Relaxed structures from a DFT study of interstitial Ru in GeO2 (P3121)

They can include metastable forms and reference structures, such as a clean host or a free molecule. Learned potentials proposed many of the starting structures, and made any amorphous part.

A periodic cell (Ge24O48Ru, charge +2), relaxed in r2SCAN with forces of up to 0.19 eV/Å left:
73
Lattice="-4.9875 -8.6387 0 -9.9751 0 0 0 0 -11.3487" pbc="T T T"
O -4.248 -4.732 -10.981
O -9.19 -4.663 -10.919
O -1.901 -0.451 -10.942
O -6.381 -0.323 -10.694
O -6.155 -2.908 -10.066
O -14.072 -7.289 -9.985
O -8.772 -7.238 -9.899
O -11.21 -2.91 -9.943
Ge -5.192 -4.312 -9.57
Ge -10.191 -4.274 -9.532
Ge -2.843 -0.028 -9.527
O -11.234 -5.581 -8.976
O -6.343 -5.51 -8.964
Ru -6.331 -1.231 -8.858
O -8.444 -1.232 -8.791
O -4 -1.229 -8.848
Ge -13.526 -8.076 -8.565
O -6.644 -8.292 -8.232
O -4.145 -3.991 -8.176
O -9.148 -3.975 -8.108
O -11.857 -8.046 -7.921
Ge -6.239 -6.676 -7.67
Ge -3.6 -2.438 -7.565
Ge -10.979 -6.531 -7.532
Ge -8.581 -2.474 -7.446
O -4.44 -7.051 -7.233
O -1.895 -2.563 -7.163
O -6.836 -2.505 -7.058
O -9.368 -6.971 -7.039
O -6.892 -6.096 -6.162
O -11.927 -5.872 -6.195
O -9.437 -1.661 -6.162
O -4.338 -1.84 -6.082
Ge -13.551 -6.286 -5.703
Ge -1.147 -1.95 -5.674
Ge -8.561 -6.303 -5.596
Ge -6.003 -1.966 -5.548
O -4.427 -4.813 -5.345
O -9.221 -4.725 -5.194
O -1.744 -0.368 -5.208
O -6.644 -0.391 -5.125
O -13.772 -7.402 -4.387
O -11.305 -3.062 -4.326
O -6.333 -3.108 -4.261
O -8.789 -7.373 -4.231
Ge -5.289 -4.46 -3.82
Ge -10.238 -4.354 -3.774
Ge -2.752 -0.079 -3.78
Ge -7.727 -0.041 -3.764
O -3.764 -1.463 -3.389
O -6.313 -5.788 -3.315
O -11.265 -5.7 -3.286
O -8.798 -1.359 -3.336
O -4.144 -4.124 -2.527
O -6.745 -8.394 -2.363
O -9.204 -3.979 -2.403
O -11.752 -8.302 -2.336
Ge -3.524 -2.554 -2.017
Ge -6.116 -6.821 -1.891
Ge -11.078 -6.741 -1.866
Ge -8.607 -2.397 -1.913
O -4.421 -7.054 -1.453
O -1.857 -2.771 -1.484
O -6.912 -2.606 -1.483
O -9.401 -6.98 -1.4
O -4.311 -1.855 -0.613
O -6.891 -6.1 -0.478
O -9.426 -1.688 -0.516
O -11.911 -6.093 -0.443
Ge -6.019 -1.788 -0.208
Ge -13.603 -6.323 -0.067
Ge -1.135 -1.96 -0.092
Ge -8.583 -6.258 -0.018

A periodic cell (Ge24O48Ru, charge +2), relaxed in r2SCAN with forces of up to 0.26 eV/Å left:
73
Lattice="-4.9875 -8.6387 0 -9.9751 0 0 0 0 -11.3487" pbc="T T T"
Ge -3.651 -6.209 -11.33
Ge -1.175 -1.916 -11.34
O -9.315 -4.652 -10.946
O -4.157 -4.567 -10.929
O -7.033 -0.394 -10.936
O -1.681 -0.29 -10.858
O -8.877 -7.233 -10.011
O -13.861 -7.198 -9.862
O -11.26 -2.91 -9.873
O -6.178 -2.775 -9.914
Ge -7.771 -8.5 -9.56
Ge -12.837 -8.568 -9.454
Ge -10.24 -4.294 -9.493
Ge -5.077 -4.079 -9.51
O -6.186 -5.362 -9.024
O -3.66 -1.25 -8.954
O -11.309 -5.563 -8.924
O -8.974 -1.124 -8.642
O -9.087 -3.983 -8.16
O -11.689 -8.282 -8.15
O -6.823 -7.911 -8.144
O -4.02 -3.872 -8.099
Ge -11.082 -6.72 -7.615
Ge -6.13 -6.344 -7.61
Ge -8.421 -2.497 -7.556
Ge -3.401 -2.311 -7.583
O -6.731 -2.632 -7.154
Ru -0.481 -0.482 -7.16
O -9.403 -6.935 -7.138
O -1.652 -2.375 -7.101
O -4.608 -7.132 -7.004
O -11.964 -6.139 -6.198
O -6.984 -5.765 -6.198
O -9.269 -1.868 -6.06
O -4.242 -1.719 -6.148
Ge -8.624 -6.227 -5.726
Ge -5.931 -1.971 -5.696
Ge -13.583 -6.451 -5.62
Ge -10.937 -2.212 -5.409
O -4.265 -4.876 -5.22
O -9.4 -4.748 -5.165
O -6.696 -0.466 -5.196
O -1.558 -0.535 -5.157
O -8.686 -7.356 -4.383
O -13.808 -7.568 -4.289
O -6.218 -3.055 -4.346
O -11.408 -3.253 -4.12
Ge -5.234 -4.409 -3.808
Ge -7.752 -0.248 -3.789
Ge -2.688 -0.03 -3.824
Ge -10.321 -4.599 -3.661
O -8.826 -1.586 -3.351
O -3.733 -1.374 -3.394
O -11.383 -5.934 -3.295
O -6.298 -5.717 -3.322
O -6.707 -8.326 -2.398
O -4.239 -3.972 -2.419
O -11.8 -8.531 -2.33
O -9.296 -4.164 -2.303
Ge -6.129 -6.737 -1.889
Ge -8.681 -2.563 -1.868
Ge -3.676 -2.377 -1.932
Ge -11.2 -6.947 -1.845
O -9.485 -7.049 -1.454
O -4.461 -6.929 -1.367
O -7.006 -2.773 -1.373
O -2.04 -2.634 -1.337
O -4.558 -1.566 -0.625
O -7.001 -6.032 -0.528
O -9.477 -1.77 -0.509
O -11.928 -6.163 -0.444
Ge -8.696 -6.218 -0.113
Ge -6.205 -1.873 -0.088

A periodic cell (Ge24O48Ru, charge +5, net moment 3 μB), relaxed in HSE06 with forces of up to 0.17 eV/Å left:
73
Lattice="-4.9875 -8.6387 0 -9.9751 0 0 0 0 -11.3487" pbc="T T T"
Ge -8.702 -6.214 -11.336
O -9.292 -4.634 -10.928
O -4.387 -4.638 -10.927
O -2.169 -0.485 -10.929
O -6.386 -0.31 -10.656
O -14.072 -7.184 -9.978
O -11.307 -2.899 -9.96
O -8.898 -7.192 -9.883
O -6.073 -2.793 -9.916
Ge -7.927 -8.56 -9.502
Ge -10.199 -4.156 -9.527
Ge -5.178 -4.29 -9.433
Ru -6.232 -1.234 -9.011
O -11.185 -5.429 -8.861
O -8.3 -1.09 -8.885
O -6.267 -5.493 -8.834
O -4.121 -1.158 -8.779
Ge -13.403 -7.945 -8.637
O -6.712 -8.263 -8.266
O -11.686 -7.99 -8.165
O -9.03 -3.8 -8.25
O -4.097 -3.901 -8.126
Ge -6.171 -6.738 -7.641
Ge -10.841 -6.492 -7.564
Ge -8.41 -2.389 -7.527
Ge -3.492 -2.4 -7.539
O -6.645 -2.185 -7.401
O -4.342 -7.17 -7.242
O -1.802 -2.502 -7.213
O -9.258 -6.934 -7.091
O -11.834 -6.098 -6.19
O -9.28 -1.748 -6.198
O -4.183 -1.637 -6.152
O -6.787 -6.247 -6.114
Ge -13.419 -6.459 -5.654
Ge -10.95 -2.062 -5.718
Ge -8.461 -6.401 -5.611
O -4.301 -5.038 -5.252
O -9.132 -4.888 -5.122
O -1.541 -0.533 -5.128
Ge -5.221 -1.783 -4.813
O -6.355 -0.486 -4.761
O -11.238 -3.233 -4.47
O -13.613 -7.575 -4.36
O -8.729 -7.574 -4.364
O -6.071 -3.199 -4.343
Ge -2.635 -0.156 -3.851
Ge -5.265 -4.668 -3.829
Ge -10.243 -4.51 -3.825
Ge -7.701 -0.234 -3.695
O -3.826 -1.548 -3.541
O -6.372 -5.884 -3.316
O -11.287 -5.843 -3.317
O -8.829 -1.459 -3.317
O -4.244 -4.184 -2.485
O -9.39 -4.042 -2.376
O -6.873 -8.452 -2.336
O -11.786 -8.416 -2.101
Ge -3.729 -2.611 -2.013
Ge -6.269 -6.874 -1.866
Ge -8.866 -2.473 -1.879
Ge -11.18 -6.662 -1.798
O -4.593 -7.016 -1.399
O -2.124 -2.722 -1.433
O -9.579 -6.999 -1.28
O -7.2 -2.496 -1.327
O -4.625 -1.578 -0.949
Ge -6.28 -1.13 -0.864
O -9.703 -1.657 -0.598
O -12.112 -6.061 -0.476
O -7.05 -6.14 -0.501
Ge -3.816 -6.204 -0.088
Ge -1.352 -1.939 -0.07

A periodic cell (Ge24O48Ru, charge +4, net moment 4 μB), relaxed in HSE06 with forces of up to 0.19 eV/Å left:
73
Lattice="-4.9875 -8.6387 0 -9.9751 0 0 0 0 -11.3487" pbc="T T T"
Ge -8.687 -6.241 -11.328
O -4.343 -4.624 -10.959
O -9.302 -4.674 -10.915
O -1.931 -0.414 -10.942
O -6.531 -0.308 -10.737
O -11.326 -2.944 -9.987
O -5.975 -2.766 -10.004
O -8.808 -7.249 -9.899
O -4.14 -7.076 -9.903
Ge -7.746 -8.559 -9.508
Ge -10.215 -4.192 -9.515
Ge -5.118 -4.219 -9.464
Ru -6.264 -1.225 -9.066
O -11.21 -5.487 -8.903
O -6.264 -5.356 -8.819
O -3.8 -1.18 -8.821
O -8.904 -1.033 -8.738
Ge -13.596 -7.984 -8.578
O -6.575 -8.14 -8.269
O -11.846 -8.032 -8.175
O -9.091 -3.814 -8.226
O -4.031 -3.887 -8.142
Ge -10.941 -6.563 -7.602
Ge -6.172 -6.589 -7.626
Ge -3.376 -2.388 -7.585
Ge -8.555 -2.332 -7.544
O -6.795 -2.159 -7.491
O -4.385 -7.056 -7.179
O -9.348 -6.991 -7.117
O -1.721 -2.576 -7.134
O -11.85 -6.104 -6.19
O -4.187 -1.664 -6.217
O -6.879 -6.164 -6.121
O -9.243 -1.894 -6.025
Ge -8.552 -6.4 -5.663
Ge -13.433 -6.445 -5.633
Ge -10.931 -2.102 -5.626
O -4.285 -5.016 -5.206
O -9.237 -4.908 -5.141
O -1.54 -0.542 -5.124
Ge -5.202 -1.788 -4.865
O -6.348 -0.497 -4.801
O -13.608 -7.594 -4.363
O -8.745 -7.567 -4.392
O -11.287 -3.236 -4.355
O -6.058 -3.183 -4.34
Ge -2.641 -0.131 -3.868
Ge -5.25 -4.636 -3.794
Ge -10.281 -4.543 -3.794
Ge -7.684 -0.255 -3.716
O -3.815 -1.536 -3.569
O -11.312 -5.876 -3.284
O -6.338 -5.87 -3.294
O -8.824 -1.464 -3.304
O -4.218 -4.144 -2.466
O -6.882 -8.426 -2.353
O -9.342 -4.095 -2.393
O -11.768 -8.454 -2.136
Ge -3.689 -2.568 -2.017
Ge -6.248 -6.871 -1.851
Ge -8.8 -2.53 -1.906
Ge -11.182 -6.725 -1.778
O -4.58 -7.035 -1.367
O -2.08 -2.671 -1.445
O -7.113 -2.554 -1.43
O -9.563 -7.012 -1.283
O -4.583 -1.522 -0.968
Ge -6.266 -1.174 -0.857
O -9.603 -1.754 -0.583
O -12.099 -6.103 -0.461
O -7.044 -6.112 -0.513
Ge -3.801 -6.216 -0.052
Ge -1.269 -1.945 -0.068

A periodic cell (Ge24O48Ru, charge +3, net moment 1 μB), relaxed in HSE06 with forces of up to 0.28 eV/Å left:
73
Lattice="-4.9875 -8.6387 0 -9.9751 0 0 0 0 -11.3487" pbc="T T T"
Ge -6.195 -1.918 -11.342
O -9.186 -4.707 -10.857
O -4.379 -4.701 -10.858
O -1.862 -0.38 -10.882
O -6.631 -0.341 -10.814
O -13.752 -7.218 -9.983
O -8.693 -7.223 -9.867
O -11.096 -2.789 -9.924
O -6.417 -3.034 -9.767
Ge -10.236 -4.302 -9.575
Ge -7.769 -8.62 -9.465
Ge -12.575 -8.362 -9.502
Ge -5.18 -4.417 -9.365
O -8.466 -1.2 -8.977
O -6.279 -5.614 -8.766
O -11.226 -5.464 -8.825
O -3.81 -1.226 -8.849
Ge -7.646 -2.67 -8.433
O -9.229 -3.479 -8.287
O -6.466 -8.415 -8.212
Ru -10.321 -1.69 -8.161
O -11.582 -8.103 -8.126
O -4.108 -3.882 -8.126
Ge -6.004 -6.812 -7.496
Ge -11 -6.595 -7.483
Ge -3.62 -2.329 -7.515
O -4.336 -6.956 -7.087
O -9.347 -6.846 -7.054
O -6.745 -2.834 -7.026
O -1.913 -2.423 -7.043
O -9.639 -1.511 -6.407
O -6.877 -6.299 -6.101
O -11.885 -6.01 -6.119
O -4.41 -1.78 -6.087
Ge -13.535 -6.305 -5.646
Ge -8.54 -6.347 -5.579
Ge -6.064 -2.029 -5.589
Ge -1.096 -1.898 -5.461
O -4.266 -4.793 -5.167
O -6.745 -0.496 -5.198
O -9.135 -4.781 -5.118
O -1.86 -0.441 -4.991
O -13.717 -7.394 -4.31
O -11.213 -3.111 -4.268
O -6.274 -3.103 -4.255
O -8.85 -7.392 -4.223
Ge -10.173 -4.425 -3.765
Ge -5.268 -4.445 -3.783
Ge -7.709 -0.059 -3.799
Ge -2.881 -0.057 -3.63
O -11.228 -5.705 -3.264
O -6.317 -5.743 -3.302
O -8.728 -1.403 -3.349
O -3.901 -1.372 -3.132
O -11.761 -8.295 -2.381
O -9.257 -3.966 -2.355
O -4.314 -4.048 -2.371
O -6.84 -8.305 -2.279
Ge -11.138 -6.747 -1.878
Ge -6.173 -6.748 -1.892
Ge -8.662 -2.401 -1.929
Ge -3.732 -2.513 -1.833
O -4.52 -6.966 -1.395
O -9.52 -7.014 -1.287
O -7.069 -2.668 -1.254
O -2.082 -2.74 -1.311
O -9.534 -1.645 -0.609
O -11.996 -6.035 -0.512
O -6.974 -6.04 -0.508
O -4.525 -1.936 -0.366
Ge -3.692 -6.214 -0.086
Ge -1.2 -1.859 -0.13
Ge -8.605 -6.293 -0.01

A periodic cell (Ge24O48Ru, charge +2), relaxed in HSE06 with forces of up to 0.14 eV/Å left:
73
Lattice="-4.9875 -8.6387 0 -9.9751 0 0 0 0 -11.3487" pbc="T T T"
Ge -1.112 -1.775 -11.325
O -9.583 -4.633 -10.871
Ru -11.805 -4.525 -10.935
O -6.739 -0.403 -10.886
O -1.829 -0.274 -10.905
O -3.971 -4.784 -10.753
O -13.907 -7.502 -10.018
O -8.807 -7.176 -9.961
O -6.118 -3.005 -10.023
O -11.154 -2.824 -9.851
Ge -7.767 -8.492 -9.478
Ge -7.724 -0.029 -9.505
Ge -5.069 -4.229 -9.413
Ge -10.044 -4.086 -9.217
O -6.087 -5.553 -8.969
O -11.201 -5.398 -8.932
O -8.611 -1.401 -8.92
O -3.698 -1.225 -8.946
O -11.727 -8.102 -8.202
O -6.707 -8.131 -8.158
O -4.02 -3.815 -8.105
O -8.946 -3.89 -7.946
Ge -11.114 -6.609 -7.601
Ge -6.053 -6.63 -7.588
Ge -3.427 -2.264 -7.565
Ge -8.35 -2.301 -7.449
O -4.422 -6.901 -7.072
O -9.459 -6.832 -7.148
O -1.76 -2.507 -7.107
O -6.696 -2.555 -7.049
O -11.937 -5.983 -6.213
O -6.956 -6.026 -6.232
O -9.263 -1.681 -6.117
O -4.237 -1.666 -6.139
Ge -13.567 -6.279 -5.673
Ge -8.588 -6.326 -5.716
Ge -10.931 -1.93 -5.659
Ge -5.879 -1.92 -5.634
O -6.624 -0.409 -5.207
O -9.172 -4.816 -5.092
O -4.231 -4.765 -5.122
O -1.58 -0.401 -5.123
O -8.792 -7.505 -4.442
O -13.689 -7.387 -4.339
O -11.16 -3.031 -4.333
O -6.114 -2.948 -4.255
Ge -7.704 -0.088 -3.884
Ge -2.726 -0.094 -3.853
Ge -10.208 -4.37 -3.78
Ge -5.232 -4.362 -3.764
O -8.721 -1.391 -3.351
O -11.33 -5.607 -3.267
O -6.377 -5.598 -3.327
O -3.56 -1.531 -3.322
O -11.73 -8.33 -2.47
O -6.958 -8.206 -2.372
O -4.272 -4.031 -2.326
O -9.305 -3.93 -2.347
Ge -11.192 -6.772 -1.997
Ge -6.375 -6.638 -1.94
Ge -3.617 -2.489 -1.883
Ge -8.626 -2.386 -1.932
O -4.748 -6.953 -1.407
O -9.591 -6.861 -1.36
O -7.026 -2.662 -1.331
O -2.06 -2.881 -1.043
O -12.194 -6.255 -0.614
O -7.141 -5.88 -0.56
O -4.483 -1.677 -0.617
O -9.51 -1.599 -0.62
Ge -6.104 -1.936 -0.051
Ge -3.883 -6.461 -0.037
Ge -8.763 -6.154 -0.019

A periodic cell (Ge24O48Ru, charge +1, net moment 1 μB), relaxed in HSE06 with forces of up to 0.15 eV/Å left:
73
Lattice="-4.9875 -8.6387 0 -9.9751 0 0 0 0 -11.3487" pbc="T T T"
Ge -3.747 -6.37 -11.295
Ge -6.073 -1.883 -11.33
O -8.566 -4.272 -10.909
O -4.26 -4.795 -10.827
O -1.765 -0.431 -10.833
O -6.669 -0.341 -10.72
Ru -10.502 -6.617 -10.422
O -11.15 -3.133 -10.107
O -8.554 -7.132 -10
O -6.161 -2.935 -9.956
O -13.828 -7.449 -9.943
Ge -10.001 -4.405 -9.745
Ge -7.69 -8.614 -9.454
Ge -5.214 -4.29 -9.45
Ge -7.805 -0.104 -9.385
O -8.778 -1.481 -9.023
O -6.258 -5.581 -8.943
O -3.815 -1.195 -8.936
O -11.363 -5.866 -8.811
O -9.3 -4.054 -8.166
O -6.699 -8.19 -8.104
O -4.2 -3.873 -8.111
O -11.891 -8.407 -7.93
Ge -6.145 -6.637 -7.556
Ge -8.665 -2.529 -7.619
Ge -3.665 -2.31 -7.583
Ge -11.228 -6.88 -7.394
O -7.027 -2.714 -7.056
O -2.022 -2.546 -7.094
O -9.555 -7.072 -6.951
O -4.516 -6.859 -7.008
O -9.478 -1.783 -6.266
O -7.059 -6.017 -6.219
O -4.556 -1.704 -6.223
O -11.993 -6.112 -6.048
Ge -8.675 -6.3 -5.656
Ge -6.197 -1.968 -5.716
Ge -1.144 -1.931 -5.732
Ge -3.689 -6.245 -5.607
O -9.289 -4.75 -5.165
O -6.771 -0.409 -5.189
O -1.768 -0.385 -5.229
O -4.219 -4.667 -5.134
O -6.304 -2.994 -4.306
O -11.238 -2.948 -4.316
O -13.793 -7.335 -4.248
O -8.73 -7.297 -4.22
Ge -12.713 -8.626 -3.802
Ge -5.245 -4.261 -3.789
Ge -10.207 -4.231 -3.787
Ge -2.733 -0.023 -3.83
O -6.191 -5.661 -3.362
O -8.713 -1.302 -3.276
O -3.765 -1.311 -3.303
O -11.271 -5.487 -3.182
O -6.684 -8.288 -2.472
O -11.657 -8.176 -2.461
O -9.192 -3.875 -2.408
O -4.309 -3.871 -2.374
Ge -5.973 -6.774 -2.057
Ge -11.116 -6.636 -1.929
Ge -8.586 -2.326 -1.873
Ge -3.632 -2.34 -1.904
O -4.359 -6.992 -1.444
O -1.993 -2.602 -1.403
O -6.938 -2.485 -1.361
O -9.578 -6.807 -1.05
O -6.743 -6.093 -0.643
O -9.488 -1.602 -0.577
O -4.449 -1.623 -0.535
O -12.008 -6.158 -0.42
Ge -8.32 -5.911 -0.046
Ge -11.1 -1.955 -0.035

A periodic cell (Ge24O48Ru), relaxed in HSE06 with forces of up to 0.16 eV/Å left:
73
Lattice="-4.9875 -8.6387 0 -9.9751 0 0 0 0 -11.3487" pbc="T T T"
Ge -3.734 -6.338 -11.323
Ge -8.429 -5.871 -11.307
Ge -6.083 -1.878 -11.322
O -8.574 -4.183 -10.875
O -4.269 -4.77 -10.838
O -1.776 -0.413 -10.843
O -6.663 -0.324 -10.734
Ru -10.493 -6.597 -10.529
O -11.181 -3.083 -10.068
O -13.806 -7.417 -9.965
O -8.499 -7.104 -9.876
O -6.141 -2.91 -9.932
Ge -10.077 -4.429 -9.755
Ge -7.668 -8.58 -9.439
Ge -5.204 -4.283 -9.447
Ge -7.776 -0.054 -9.382
O -8.757 -1.428 -9.018
O -6.229 -5.578 -8.925
O -3.771 -1.194 -8.923
O -11.403 -5.782 -8.82
O -9.345 -4.027 -8.173
O -6.617 -8.227 -8.096
O -4.192 -3.869 -8.105
O -11.849 -8.354 -7.942
Ge -8.677 -2.522 -7.651
Ge -6.105 -6.658 -7.561
Ge -3.646 -2.309 -7.583
Ge -11.183 -6.803 -7.451
O -7.038 -2.724 -7.074
O -2.02 -2.57 -7.058
O -9.52 -7.046 -6.971
O -4.468 -6.855 -7.022
O -9.469 -1.778 -6.275
O -7.014 -6.046 -6.211
O -4.56 -1.717 -6.228
O -11.947 -6.137 -6.033
Ge -8.643 -6.3 -5.67
Ge -6.202 -1.994 -5.733
Ge -1.124 -1.943 -5.716
Ge -3.643 -6.273 -5.609
O -9.232 -4.746 -5.155
O -6.789 -0.45 -5.19
O -1.755 -0.405 -5.202
O -4.201 -4.709 -5.112
O -13.805 -7.38 -4.271
O -11.212 -2.974 -4.31
O -6.296 -3.032 -4.33
O -8.731 -7.314 -4.246
Ge -10.19 -4.268 -3.786
Ge -5.249 -4.297 -3.787
Ge -7.749 -0.033 -3.805
Ge -2.74 -0.029 -3.818
O -6.226 -5.663 -3.336
O -8.725 -1.359 -3.278
O -3.768 -1.328 -3.307
O -11.249 -5.542 -3.236
O -6.718 -8.282 -2.451
O -11.7 -8.208 -2.469
O -9.205 -3.907 -2.386
O -4.313 -3.88 -2.377
Ge -11.099 -6.676 -1.95
Ge -6.071 -6.749 -1.99
Ge -3.638 -2.351 -1.901
Ge -8.605 -2.358 -1.847
O -4.444 -6.977 -1.421
O -2 -2.6 -1.396
O -6.946 -2.481 -1.356
O -9.556 -6.901 -1.143
O -6.852 -6.049 -0.612
O -9.513 -1.585 -0.59
O -12.04 -6.108 -0.512
O -4.46 -1.638 -0.538
Ge -1.142 -1.943 -0.018

A periodic cell (Ge24O48Ru, charge +6, net moment 2 μB), relaxed in HSE06 with forces of up to 0.21 eV/Å left:
73
Lattice="-4.9875 -8.6387 0 -9.9751 0 0 0 0 -11.3487" pbc="T T T"
Ge -8.69 -6.226 -11.342
O -4.363 -4.622 -10.955
O -9.294 -4.649 -10.944
O -2.199 -0.5 -10.921
O -6.313 -0.386 -10.643
O -14.053 -7.131 -9.981
O -8.922 -7.201 -9.886
O -11.303 -2.902 -9.949
O -6.077 -2.805 -9.841
Ge -7.948 -8.565 -9.498
Ge -10.203 -4.174 -9.548
Ge -5.116 -4.367 -9.435
Ru -6.263 -1.248 -9.02
O -8.33 -1.071 -8.908
O -6.261 -5.503 -8.834
O -11.185 -5.426 -8.84
O -4.157 -1.166 -8.766
Ge -13.412 -7.91 -8.641
O -6.728 -8.267 -8.266
O -8.99 -3.794 -8.294
O -11.668 -8.011 -8.227
O -4.108 -3.896 -8.112
Ge -6.193 -6.749 -7.626
Ge -10.819 -6.51 -7.567
Ge -8.521 -2.344 -7.56
Ge -3.489 -2.392 -7.526
O -6.674 -2.084 -7.428
O -4.347 -7.175 -7.246
O -1.798 -2.487 -7.21
O -9.237 -6.94 -7.091
O -11.833 -6.168 -6.201
O -9.308 -1.705 -6.196
O -6.789 -6.238 -6.103
O -4.203 -1.653 -6.147
Ge -10.985 -2.035 -5.696
Ge -13.424 -6.457 -5.645
Ge -8.466 -6.387 -5.599
O -4.297 -5.03 -5.254
O -9.144 -4.866 -5.141
O -1.571 -0.503 -5.124
Ge -5.207 -1.785 -4.781
O -6.376 -0.51 -4.796
O -11.245 -3.212 -4.455
O -13.631 -7.576 -4.357
O -8.748 -7.552 -4.345
O -6.061 -3.197 -4.308
Ge -5.258 -4.676 -3.822
Ge -10.233 -4.487 -3.829
Ge -2.647 -0.127 -3.831
Ge -7.716 -0.244 -3.727
O -3.834 -1.535 -3.522
O -6.371 -5.888 -3.31
O -11.281 -5.826 -3.334
O -8.821 -1.472 -3.304
O -4.219 -4.2 -2.484
O -9.383 -4.042 -2.37
O -6.879 -8.452 -2.317
O -11.758 -8.421 -2.128
Ge -3.699 -2.63 -2.013
Ge -6.262 -6.876 -1.861
Ge -8.876 -2.472 -1.859
Ge -11.15 -6.642 -1.823
O -4.58 -7.023 -1.413
O -2.103 -2.736 -1.423
O -9.565 -7.022 -1.285
O -7.215 -2.485 -1.264
Ge -6.25 -1.114 -0.956
O -4.613 -1.611 -0.935
O -9.704 -1.644 -0.582
O -7.033 -6.151 -0.482
O -12.082 -6.096 -0.477
Ge -3.795 -6.199 -0.125
Ge -1.352 -1.937 -0.057

A periodic cell (Ge24O48Ru, charge +4, net moment 2 μB), relaxed in HSE06 with forces of up to 0.15 eV/Å left:
73
Lattice="-4.9875 -8.6387 0 -9.9751 0 0 0 0 -11.3487" pbc="T T T"
Ge -8.698 -6.222 -11.336
O -4.373 -4.637 -10.953
O -9.287 -4.644 -10.928
O -2.119 -0.47 -10.925
O -6.433 -0.282 -10.654
O -14.094 -7.197 -9.977
O -11.28 -2.893 -9.976
O -6.136 -2.773 -9.999
O -8.866 -7.199 -9.884
Ge -7.904 -8.574 -9.493
Ge -5.223 -4.175 -9.507
Ge -10.175 -4.148 -9.522
Ru -6.255 -1.162 -8.958
O -11.18 -5.4 -8.852
O -6.255 -5.45 -8.882
O -4.061 -1.171 -8.797
O -8.352 -1.072 -8.842
Ge -13.43 -7.94 -8.621
O -6.693 -8.217 -8.265
O -4.118 -3.894 -8.165
O -9.019 -3.797 -8.241
O -11.724 -7.939 -8.121
Ge -6.17 -6.669 -7.68
Ge -3.489 -2.409 -7.573
Ge -10.872 -6.467 -7.55
Ge -8.399 -2.376 -7.52
O -6.655 -2.162 -7.359
O -4.353 -7.138 -7.233
O -1.797 -2.523 -7.226
O -9.284 -6.919 -7.09
O -11.847 -6.043 -6.168
O -9.289 -1.799 -6.169
O -6.802 -6.214 -6.142
O -4.141 -1.669 -6.144
Ge -10.961 -2.1 -5.721
Ge -13.428 -6.455 -5.647
Ge -8.464 -6.397 -5.625
O -4.319 -5.038 -5.247
O -9.141 -4.901 -5.096
O -1.529 -0.566 -5.114
Ge -5.223 -1.785 -4.838
O -6.34 -0.477 -4.76
O -11.268 -3.274 -4.474
O -13.596 -7.582 -4.361
O -8.711 -7.585 -4.386
O -6.075 -3.193 -4.341
Ge -2.633 -0.173 -3.857
Ge -5.269 -4.658 -3.824
Ge -10.273 -4.545 -3.811
Ge -7.671 -0.227 -3.664
O -3.832 -1.552 -3.541
O -11.291 -5.886 -3.293
O -6.368 -5.884 -3.316
O -8.812 -1.465 -3.338
O -4.232 -4.182 -2.492
O -9.407 -4.049 -2.381
O -6.876 -8.448 -2.343
O -11.795 -8.462 -2.08
Ge -3.719 -2.61 -2.011
Ge -6.261 -6.877 -1.866
Ge -8.854 -2.484 -1.909
Ge -11.194 -6.739 -1.778
O -4.59 -7.018 -1.392
O -2.105 -2.704 -1.446
O -7.182 -2.557 -1.387
O -9.569 -6.999 -1.284
O -4.608 -1.593 -0.938
Ge -6.28 -1.268 -0.714
O -9.677 -1.66 -0.623
O -12.113 -6.074 -0.477
O -7.051 -6.133 -0.516
Ge -3.816 -6.209 -0.067
Ge -1.324 -1.931 -0.08

A periodic cell (Ge24O48Ru, charge +5, net moment 1 μB), relaxed in HSE06 with forces of up to 0.24 eV/Å left:
73
Lattice="-4.9875 -8.6387 0 -9.9751 0 0 0 0 -11.3487" pbc="T T T"
Ge -8.697 -6.221 -11.333
O -9.289 -4.642 -10.927
O -4.371 -4.629 -10.93
O -2.162 -0.486 -10.925
O -6.392 -0.33 -10.656
O -14.075 -7.172 -9.98
O -11.3 -2.901 -9.96
O -8.897 -7.202 -9.882
O -6.098 -2.806 -9.915
Ge -7.928 -8.572 -9.497
Ge -10.191 -4.157 -9.525
Ge -5.158 -4.29 -9.433
Ru -6.252 -1.237 -9.004
O -8.327 -1.084 -8.884
O -6.259 -5.488 -8.842
O -11.179 -5.421 -8.85
O -4.113 -1.174 -8.785
Ge -13.407 -7.94 -8.642
O -6.711 -8.257 -8.265
O -9.01 -3.795 -8.257
O -11.685 -7.989 -8.181
O -4.093 -3.901 -8.115
Ge -6.172 -6.732 -7.645
Ge -10.841 -6.5 -7.565
Ge -8.43 -2.37 -7.529
Ge -3.483 -2.394 -7.542
O -6.659 -2.139 -7.39
O -4.34 -7.168 -7.246
O -1.793 -2.497 -7.216
O -9.256 -6.938 -7.092
O -11.832 -6.111 -6.189
O -9.286 -1.748 -6.185
O -6.787 -6.24 -6.118
O -4.167 -1.648 -6.142
Ge -13.421 -6.458 -5.655
Ge -10.959 -2.061 -5.711
Ge -8.461 -6.398 -5.614
O -4.299 -5.036 -5.252
O -9.135 -4.885 -5.126
O -1.547 -0.532 -5.119
Ge -5.216 -1.783 -4.811
O -6.355 -0.489 -4.764
O -11.247 -3.239 -4.47
O -13.616 -7.574 -4.362
O -8.728 -7.567 -4.362
O -6.067 -3.199 -4.342
Ge -5.261 -4.668 -3.827
Ge -10.246 -4.513 -3.829
Ge -2.641 -0.153 -3.845
Ge -7.704 -0.235 -3.703
O -3.835 -1.542 -3.53
O -6.371 -5.883 -3.317
O -11.286 -5.85 -3.32
O -8.836 -1.456 -3.321
O -4.239 -4.183 -2.485
O -9.394 -4.045 -2.38
O -6.879 -8.449 -2.33
O -11.783 -8.425 -2.104
Ge -3.728 -2.61 -2.005
Ge -6.268 -6.872 -1.866
Ge -8.87 -2.476 -1.887
Ge -11.176 -6.667 -1.8
O -4.59 -7.01 -1.403
O -2.122 -2.721 -1.431
O -9.576 -7.004 -1.279
O -7.202 -2.497 -1.345
O -4.631 -1.591 -0.935
Ge -6.286 -1.131 -0.872
O -9.7 -1.658 -0.603
O -12.106 -6.069 -0.477
O -7.047 -6.139 -0.499
Ge -3.813 -6.2 -0.092
Ge -1.347 -1.939 -0.068
